| formula | symmetry | case | theory | remark | result | experimental value |
|---|---|---|---|---|---|---|
| triclinic Zr3STe3Se2 | P1, no. 1 | - | rVV10 | - | mean density of states in a window of roughly ±0.2 eV centred on E_F 0.136 states/eV per atom; modulus of rigidity (Hill average) 19.11 GPa; Hill-averaged Young's modulus 47.28 GPa; Poisson's ratio ν_H in the Hill approximation 0.237 | - |
| Hf2TaCu | P4/mmm | - | DFT-r2SCAN | - | mean density of states in a window of roughly ±0.2 eV centred on E_F 0.938 states/eV per atom; ⟨v_F⟩ 3.326 10⁵ m/s; ħω_p (directional average) 4.492 eV; unscreened plasma energy in the basal plane 5.007 eV; bare c-axis plasma frequency ω_p,c 3.224 eV; product of resistivity and electron mean free path, averaged over directions 10.37 10⁻¹⁶ Ω m² | - |
| tetragonal Hf2TiCN2 | I4/mmm, no. 139 | - | DFT-HSE06 | doubtful: it includes the strain energy of another functional's geometry | E_form -1.58 eV/atom | - |
| NbRhCo4 | F-43m | - | DFT-r2SCAN | doubtful; without LO-TO splitting | highest-frequency Γ mode without LO–TO splitting 346 cm⁻¹ | - |
| trigonal CsK2I3 | P-3m1, no. 164 | using the RbK2I3 cell parameters | optB88-vdW | - | calculated E_gap 3.90 eV | - |
| cubic MgNbIrNi | F-43m, no. 216 | - | rMS-RPBEl | - | mean density of states in a window of roughly ±0.2 eV centred on E_F 0.774 states/eV per atom; ⟨v_F⟩ 3.348 10⁵ m/s | - |
| orthorhombic NbTiC2 | Pmmn, no. 59 | - | PET-OMAD-S (machine-learned potential) | - | bulk modulus 254 GPa | - |
| orthorhombic AlGaO3 | Cmc2_1, no. 36 | - | rVV10 | - | E_form -2.49 eV/atom | - |
| monoclinic Sr2CN2ClBr | Cm, no. 8 | - | optB88-vdW | without LO-TO splitting | highest-frequency Γ mode without LO–TO splitting 1952 cm⁻¹ | - |
| luzonite-type In0.25Ga0.75N | - | uniaxial [110] strain of +1% | CAM-B3LYP | - | calculated minimum direct band gap 4.981 eV | In0.25Ga0.75N (alloy, P63mc): band gap 2.55 eV (film, 105 nm, 295 K, optical transmission) |
| rhombohedral Ba3NiO4 | R-3c, no. 167 | uniaxial [11-20] strain of -2.4% | r²SCAN+rVV10 | - | maximum spin magnetic moment on a single atom 1.368 Bohr magnetons | - |
| V3Rh2Pt | P4/mmm | - | r²SCAN+SOC | - | volume per atom 13.6 A^3/atom | - |
| Hf3TaC2N2 | Cmmm | - | DFT-PBEsol | - | θ_D^el 549.3 K | - |
| orthorhombic Ir3Au | Cmmm, no. 65 | using the Pt3Au cell parameters | DFT-PBEsol | - | mean density of states in a window of roughly ±0.2 eV centred on E_F 1.562 states/eV per atom; ħω_p (directional average) 6.723 eV; product of resistivity and electron mean free path, averaged over directions 4.986 10⁻¹⁶ Ω m² | - |
| AgAl2Te3I | Cm | - | DFT-HSE06 | doubtful | effective mass of electrons 0.26 mₑ | - |
| tetragonal GdAu2Si2 | I4/mmm, no. 139 | - | DFT-HSE06 | - | mean density of states in a window of roughly ±0.2 eV centred on E_F 0.197 states/eV per atom; spin polarisation near the Fermi level -1.53 %; maximum spin magnetic moment on a single atom 7.091 Bohr magnetons | - |
| Ca3ZnO | Pm-3m | - | AM05 | - | mean density of states in a window of roughly ±0.2 eV centred on E_F 0.651 states/eV per atom | - |
| hexagonal SrHOBr | P6_3mc, no. 186 | - | r²SCAN+D3(BJ) | - | static dielectric constant ε_0 6.3 | - |
| orthorhombic ordered Pd3In1.5Ga0.5Mg | Cmmm, no. 65 | - | rev-vdW-DF2 | doubtful: it includes the strain energy of another functional's geometry | E_form -0.59 eV/atom | - |
| In3Al4P4As3 | R3m | at 2 GPa | DFT-HSE06 | without LO-TO splitting | highest-frequency Γ mode without LO–TO splitting 470 cm⁻¹ | - |
| rhombohedral ordered In0.2Al0.8P0.8Sb0.2 | R3m, no. 160 | - | PET-MAD-S 1.6+D3(BJ) (machine-learned potential) | - | lowest ω_opt(Γ) (< 0 if imaginary) 45.05 cm⁻¹; isotropic average of the lattice thermal conductivity tensor at 300 K 29.76 W m⁻¹ K⁻¹; basal-plane (⊥ c) lattice thermal conductivity at T = 300 K 36.90 W m⁻¹ K⁻¹; κ_L,c(300 K) 15.49 W m⁻¹ K⁻¹; average κ_L at 300 K (isotopically pure) 29.98 W m⁻¹ K⁻¹ | - |
| MgCd3S3Se | P3m1 | at 1 GPa | DFT-r2SCAN | - | lowest ω_opt(Γ) (< 0 if imaginary) 31.42 cm⁻¹ | - |
| MoTi2SiC4 | P3m1 | - | DFT-r2SCAN | - | theoretical density 4.514 g/cm³; ⟨d_NN⟩ 1.962 Å; length of lattice vector a 3.248 Å; lattice parameter c 10.79 Å; average distance from the Mo site to its 4 nearest neighbors 2.032 Å | - |
| CaSc2B2O7 | R32 | at 2 GPa | DFT-r2SCAN | - | length of lattice vector a 4.979 Å; lattice parameter c 25.28 Å; theoretical density 2.420 g/cm³; ⟨d_NN⟩ 1.579 Å; average distance from the Sc site to its 4 nearest neighbors 1.978 Å | - |